Computed values

According to r2SCAN+rVV10, HfTiGe₂ (Amm2) (remark: doubtful) has a formation energy per atom of -0.51 eV atom⁻¹.
According to PET-OMat-S (machine-learned potential), TiVGe₂ (Immm) has a formation energy per atom of -0.29 eV atom⁻¹.
At the DFT (LDA) level, Fe₂Sb₂PS (Pm) shows a mean atomic volume of 15.9 Å³ per atom.
At the PET-MAD-S 1.6+D3(BJ) (machine-learned potential) level, cesium magnesium bromide (P6₃/mmc) shows a mean atomic volume of 31.9 Å³ per atom.
According to DFT-r2SCAN, HfCo₂Si (P4/mmm) has a D(E) averaged from about 0.4 eV below to about 0.4 eV above E_F of 0.592 states/eV per atom.
At the DFT-PBEsol level, antiperovskite Mn₃GaC shows a mean atomic volume of 10.7 Å³ per atom. When Mn3GaC (Pm-3m) is measured, the volume is 11.83 Å³/atom (diffraction).
At the DFT-PBEsol level, AlGaN₂ (P6̄m2) (SL with (m, n) = (1, 1)) shows an effective mass of electrons of 0.21 m0.
According to SevenNet-0 (machine-learned potential), In₄AsPSb₂ (Pm) (SL with (m, n) = (1, 1)) has a formation energy per atom of -0.14 eV atom⁻¹.
At the PBE+D3(BJ) level, a freestanding sheet of zirconium disulfide (two monolayers stacked with a 180° twist, sulfur above deeper-lying sulfur) shows a length of lattice vector a of 3.638 angstrom, an average nearest-neighbour interatomic distance of 2.557 angstrom, a thickness excluding van der Waals radii of 8.736 angstrom and a distance between the centres of the two layers of 5.817 angstrom.
According to SevenNet-l3i5 (machine-learned potential), NaAgAu₂O₂ (Cmme) (SL with (m, n) = (1, 1)) has a G_VRH of 3.17 GPa, a Young's modulus E in the Hill approximation of 9.33 GPa, a Poisson's ratio (Voigt–Reuss–Hill average) of 0.469, an aggregate compressional wave velocity V_P of 2.608 km s⁻¹, a v_t (polycrystal) of 0.626 km s⁻¹ and a Debye temperature derived from elastic moduli of 79.73 K.
At the PET-OMat-S (machine-learned potential) level, zinc-blende SiGe (SL with (m, n) = (1, 1)) shows a mean atomic volume of 22.0 Å³ per atom.
According to DFT-PBEsol, AgGaSTe (P3m1) has a mean atomic volume of 20.6 Å³ per atom.